crystal	space group	system	functional	result	observed
Y2ZnTe4	Pnma	-	hybrid DFT (HSE06)	theoretical Eg^dir 1.72 eV; theoretical band gap in the presence of spin-orbit coupling 1.41 eV; density 5.27 g/cm3; energy above the convex hull of competing phases 38 meV/atom	-
TiV2Tc2Co	Cmmm	-	DFT (r2SCAN)	net spin moment 0.19 μ_B/atom	-
PrRhTe	F-43m	(210) face	r2SCAN+rVV10	surface energy σ 1.17 J m⁻²	-
CuCrO4	Imma	-	r2SCAN+U+rVV10	V/N 11.6 A^3/atom	-
Ti3TaN4	R-3m	-	DFT (r2SCAN)	net spin moment 0.00 μ_B/atom	-
In3AsP2	Cc	-	hybrid DFT (HSE06)	theoretical Eg^dir 1.07 eV	-
MgGeTeO6	P-31c	-	r2SCAN+rVV10	incompressibility 144 GPa	-
Ca2MgPd13Si2	I4mm	-	DFT (r2SCAN)	formation enthalpy -0.60 eV/atom	-
Ba2Ni2GaP	Cmc21	-	DFT (r2SCAN)	theoretical Eg 0.00 eV	-
InTe	R3m	-	hybrid DFT (HSE06)	theoretical Eg^dir 1.02 eV; theoretical band gap in the presence of spin-orbit coupling 0.91 eV	InTe (I4/mcm): band gap 0.22 eV (polycrystal, optical absorption)
Li6Ga5N7	R3m	-	DFT (r2SCAN)	incompressibility 130 GPa	-
Sn2GeO6	Pbcn	-	hybrid DFT (HSE06)	theoretical Eg^dir 3.49 eV; theoretical band gap in the presence of spin-orbit coupling 3.48 eV; density 6.91 g/cm3; energy above the convex hull of competing phases 36 meV/atom	-